## ErNi2B2 (space group C2/c), no spin
GGA-PBE results
bulk modulus: 166 GPa

## Zn2NI (space group Pnma)
r²SCAN+rVV10 results
bulk modulus: 68 GPa

## In2Mg2O5 (space group No. 63)
r²SCAN results
bulk modulus: 163 GPa

## LiVP2O7 (space group P21)
r²SCAN+U results
bulk modulus: 70 GPa

## CGeTaTi (space group No. 186), spin polarisation off
r²SCAN results
bulk modulus: 192 GPa

## BCrSi (space group No. 63)
GGA-PBE results
bulk modulus: 238 GPa

## CdO (space group No. 216)
r²SCAN+rVV10 results
bulk modulus: 111 GPa
experiment: CdO (Fm-3m): bulk modulus 150 GPa (powder, high-pressure X-ray diffraction)

## Nb5N6 (space group P63/mcm)
r²SCAN results
bulk modulus: 288 GPa